Computed values

DFT (r2SCAN) predicts that a two-dimensional (2D) nanosheet of HfS₂ (remark: without LO-TO splitting) has a highest phonon wavenumber at q = 0 (without LO–TO splitting) of 329 cm⁻¹.
LDA+SOC predicts that ZrHfS₂Se₂ in P3m1, trigonal has a V/N of 22.2 Å3/atom.
WC predicts that Ti3MoS7Se in P3m1 (+3.6% uniaxial strain along [11-20]) (remark: doubtful) has an electronic density of states near the Fermi level (within about 0.4 eV) of 0.337 states/eV per atom.
DFT (PBEsol) predicts that CoNiSi4 in R-3m (+1% uniaxial strain along [11-20]) has a V/N of 12.7 Å3/atom.
DFT (LDA) gives AgNi₂Mn₃P₃ in Amm2, orthorhombic (-0.8% biaxial strain in the (001) plane) an electronic density of states near the Fermi level (within about 0.2 eV) of 0.626 states/eV per atom, a spin polarisation in the vicinity of the Fermi level of -38.33 % and a largest on-site spin moment of 2.002 Bohr magnetons.
GW (G₀W₀@LDA) gives rock-salt TlCl a calculated band gap of 3.79 eV. When TlCl (cubic, Pm-3m) is measured, the band gap is 3.2 eV.
DFT (PBEsol) gives zinc-blende BP in F-43m (remark: without LO-TO splitting) a highest phonon wavenumber at q = 0 (without LO–TO splitting) of 827 cm⁻¹. Measurements on it find a highest zone-centre phonon of 794 cm⁻¹ (zinc blende, 300 K, Raman scattering).
DFT (PBEsol) gives a two-dimensional (2D) nanosheet of BePO₃ a calculated band gap of 3.06 eV.
PET-OMat-S (machine-learned potential) gives In5GaSb6 in P3m1 an elastic stiffness c44 of 16.52 GPa.
DFT (PBEsol) predicts that Ni₈GeSi₇ in Cm, monoclinic (+1.6% biaxial strain in the (001) plane, other dimensions held) has an electronic density of states near the Fermi level (within about 0.4 eV) of 0.301 states/eV per atom and an average in-plane normal stress (+ tensile, − compressive) of 5.699 GPa.
PET-OMat-S (machine-learned potential) gives HfZrTi2Si4 in Pm a V/N of 16.2 Å3/atom.
r²SCAN+D3(BJ) predicts that Na₅In₃O₄ in Pmm2, orthorhombic (remark: doubtful) has an electronic density of states near the Fermi level (within about 0.4 eV) of 0.116 states/eV per atom.